r²SCAN+rVV10 predicts that La6Sb2PSe3 (C2/m) has a mean Bader basin volume (La) of 23.7 Å³, a mean Bader basin volume (Sb) of 41.6 Å³, a mean Bader basin volume (P) of 33.9 Å³ and a mean Bader basin volume (Se) of 34.6 Å³.
HSE gives Li3V5O10 (P-1, #2) a sizes of the largest moments within atomic spheres (V) of 1.50 μB.
r²SCAN predicts that Y3Ir2 (R-3) has a states at the Fermi level per eV per atom of its element (Y 4d) of 0.54 and a states at the Fermi level per eV per atom of its element (Ir 5d) of 0.23.
Experiment gives Cs2PdBr6 (Fm-3m) a band gap of 1.58 eV (single crystal, diffuse reflectance). HSE predicts that vacancy-ordered double perovskite cesium hexabromopalladate(IV) (Fm-3m, #225) has a calculated band gap of 1.50 eV.
HSE predicts that PbCdGe2Cl8 (P-1, #2) has a calculated least direct gap of 3.92 eV, a calculated band gap with spin-orbit coupling of 3.64 eV and a calculated least direct gap with spin-orbit coupling of 3.73 eV.
r²SCAN gives Y4RhBi (P21/m, #11) an elastic constant (C11) of 86.7 GPa, an elastic constant (C12) of 30.7 GPa, an elastic constant (C13) of 40.4 GPa, an elastic constant (C22) of 80.7 GPa, an elastic constant (C23) of 39.2 GPa and an elastic constant (C33) of 109 GPa.
r²SCAN gives Ca2MgZn3 (R-3m, #166) a volume of 21.5 Å³ per atom.
r²SCAN+U gives Sr2NiMoO6 (P21/c) a mean electron effective mass of 3.10 electron masses.
r²SCAN+rVV10 predicts that KTlAgCl4 (Cmcm, #63) has a unscreened plasma energy of free electrons of 1.81 eV, a least unscreened plasma energy over polarisations of 0.40 eV, a lowest plasmon of 1.71 eV, a width of clear window above plasmon of 3.18 eV, a sunlight absorbed by an opaque piece of 70 % and a daylight through a 10 nm film of 91 %.
r²SCAN gives La4NS3 (Cmmm, #65) an electrons per atom (filled shells, La 5d) of 1.7, a band centre from the Fermi level (filled shells, La 5d) of -2.95 eV, an electrons per atom (filled shells, La 4f) of 0.2, a band centre from the Fermi level (filled shells, La 4f) of -2.59 eV, an electrons per atom (filled shells, N 2p) of 4.0 and a band centre from the Fermi level (filled shells, N 2p) of -2.82 eV.
r²SCAN predicts that SrMg30ZnO32 (P4/mmm, #123) has an electron mass (in the ab plane) of 0.37 m_e and an electron mass (along c) of 0.36 m_e.
r²SCAN predicts that LaAuO2 (R-3m, #166) has a hole mass (in the ab plane) of 4.7 m_e and a hole mass (along c) of 0.78 m_e.
r²SCAN gives Sm2Bi2Ti3O12 (I4/mmm, #139) a mean Bader basin volume (Sm) of 15.0 Å³, a mean Bader basin volume (Bi) of 18.6 Å³, a mean Bader basin volume (Ti) of 6.7 Å³ and a mean Bader basin volume (O) of 12.3 Å³.
r²SCAN+rVV10 gives C7H16ClNO4 (P21, #4) a mean Bader charge (C) of 0.38 e, a mean Bader charge (H) of 0.25 e, a mean Bader charge (O) of -1.19 e, a mean Bader charge (N) of -1.12 e and a mean Bader charge (Cl) of -0.75 e.
r²SCAN predicts that Nb2O5 (C2) has a mean Bader charge (Nb) of 2.78 e and a mean Bader charge (O) of -1.11 e.
r²SCAN predicts that Mg4Pd5Sb4 (R3m, #160) has a states at the Fermi level per eV per atom of its element (Pd 4d) of 0.26, a states at the Fermi level per eV per atom of its element (Sb 5s) of 0.044 and a states at the Fermi level per eV per atom of its element (Sb 5p) of 0.64.